Computed values

Q: What does DFT-HSE06 give for Tl3TmTe6 [Cm] (remark: 4f levels left out)?
A: The computed band gap is 0.26 eV.

Task: estimate the DFT-HSE06 result for YPb$_{2}$SbO$_{6}$ [C2/c, monoclinic].
Answer: computed band gap 4.02 eV

Q: What does DFT-HSE06 give for Cs3AgTe [P3m1]?
A: The computed band gap is 2.39 eV.

Q: What does DFT-r2SCAN give for SrV2O6 [C2/m]?
A: The computed band gap is 2.86 eV.

Task: estimate the DFT-r2SCAN result for double perovskite Sr2CoFeO6 [Fm-3m].
Answer: computed band gap 0.00 eV

Task: estimate the DFT-HSE06 result for rhodium vanadate (RhVO$_{4}$) [P2$_{1}$/c, monoclinic].
Answer: computed band gap 0.51 eV

Task: estimate the DFT-r2SCAN result for cubic Laves phase Ni$_{2}$Sc.
Answer: computed band gap 0.00 eV

Q: What does r2SCAN+U give for NpMnF$_{6}$ [I4/m, tetragonal]?
A: The computed band gap is 2.02 eV.

Task: estimate the GW (G0W0@r2SCAN) result for Mg$_{3}$LuRbSe$_{5}$ [R3m, rhombohedral].
Answer: computed band gap 3.75 eV

In the lab, AgAuTe4 (P2/c) shows a band gap of 0 eV (metallic, no gap).
Q: What does DFT-HSE06 give for AgAuTe4 [P2/c]?
A: The computed band gap is 0.08 eV.

Q: What does DFT-HSE06 give for LuAlO3 [Pnma]?
A: The computed band gap is 7.86 eV.

Q: What does DFT-r2SCAN give for TiAuIn [P63/mmc]?
A: The computed band gap is 0.00 eV.

Q: What does HSEsol give for InBiCs$_{2}$Cl$_{6}$ [C2/m, monoclinic]?
A: The computed band gap is 2.22 eV.

Task: estimate the HSEsol result for ThCaTe$_{2}$ [R3m, rhombohedral].
Answer: computed band gap 0.11 eV

Task: estimate the r2SCAN+U result for Rb$_{3}$NiO$_{6}$ [P$\bar{1}$, triclinic].
Answer: computed band gap 0.79 eV

Q: What does DFT-PBE give for CsPbVS4 [I222]?
A: The computed band gap is 1.98 eV.